## rhombohedral thallium arsenic selenide [R3m, no. 160]
r²SCAN results
lattice constant a: 10.074 Å
lattice constant c: 7.203 Å
lab value: a = 9.8, c = 7.08 Å

## hexagonal rhenium carbide (Re2C) [P63/mmc, no. 194]
optB86b-vdW results
volume: 11.6 Å³ per atom

## GdVO4 [I41/amd]
revPBE+D3 results
lattice constant a: 7.217 Å
lattice constant c: 6.362 Å
lab value: a = 7.21, c = 6.346 Å (298 K, powder XRD)

## Tl4Nb2S11 [P-1]
r²SCAN results
lattice constant a: 7.956 Å
lattice constant b: 9.016 Å
lattice constant c: 13.331 Å
cell angle α: 72.24 degrees
cell angle β: 89.03 degrees
cell angle γ: 85.35 degrees